Cs2AuBiBr6 [P4/mmm], at 2 GPa by WC (remark: doubtful) -> density of states N(E) averaged over approximately EF ± 0.2 eV 0.143 states/eV per atom
CaMgSi [P4/nmm] by PET-OMAD-S (machine-learned potential) -> GH 37.75 GPa, Young's modulus (Voigt–Reuss–Hill average) 89.97 GPa, elastic constant C11 106.3 GPa, elastic constant C12 9.70 GPa, elastic constant C13 28.45 GPa, elastic constant C33 91.95 GPa
Zr3TiO8 [P-4m2] by MACE-MPA-0+D3(BJ) (machine-learned potential) -> atomic volume 11.2 A^3/atom
LuOBiS2 [P4/nmm], on the lattice of LaOBiS2 by PBE+D3(BJ) -> theoretical band gap 0.88 eV
monoclinic ordered Cd0.5Hg0.5Te [Cm, monoclinic], Cm site ordering, fraction of unlike pairs = 56% by DFT (r2SCAN) -> ρ 6.669 g/cm^3, average nearest-neighbor distance ⟨dNN⟩ 2.840 Å, a 15.39 Å, unit-cell parameter b 4.647 Å, cell length c 13.12 Å, lattice angle β of the conventional cell 115.2 °
HfSi2O6 [C222] by hybrid DFT (HSE06) -> theoretical band gap 6.70 eV
CuGaAsCl [I212121], at 2 GPa by PET-OMAD-S (machine-learned potential) -> atomic volume 20.7 A^3/atom
4H-CSi, (0001) plane strained biaxially by +2.4% by EDIP (force field) -> atomic volume 10.7 A^3/atom [experimental value: unstrained CSi (24-layer polytype, R3m): volume = 10.37 Å³/atom (diffraction)]
Mg5LaY4 [P4/mmm], -1% uniaxial strain along [100] by DFT (PBE) -> density of states N(E) averaged over approximately EF ± 0.2 eV 1.234 states/eV per atom, strain-induced change in total energy 0.146 meV atom⁻¹, uniaxial stress σ (positive in tension) -0.205 GPa
orthorhombic CrO4VZn [Imma, orthorhombic] by PBE+U -> a 6.026 Å, unit-cell parameter b 6.035 Å, cell length c 8.515 Å
tetragonal Se5TaV [I4mm, tetragonal], at a pressure of 4 GPa by CHGNet 0.3.0 (machine-learned potential) (remark: doubtful: it relaxed to a cell whose proportions differ from the given one's by over 8%) -> atomic volume 32.2 A^3/atom
CoAgCu2 [Cmmm] by MACE-MPA-0 (machine-learned potential) -> bulk modulus 131 GPa
GeSi3O8 [Cmmm], +1% biaxial strain in the (001) plane, other dimensions held by DFT (PBEsol) -> total (electronic + ionic) dielectric constant 12.4
cubic FeMo7 [Im-3m, cubic] by DFT (PBE) -> atomic volume 15.3 A^3/atom
tetragonal Al7N8Y [P4/mmm, tetragonal] by PET-OMat-S (machine-learned potential) -> minimum optical phonon frequency ω_min at the Γ point (imaginary modes negative) -246.8 cm⁻¹
WMo [Cmmm], +2.4% biaxial strain in the (100) plane by EAM (force field) (remark: without LO-TO splitting) -> highest phonon wavenumber at q = 0 (without LO–TO splitting) 246 cm⁻¹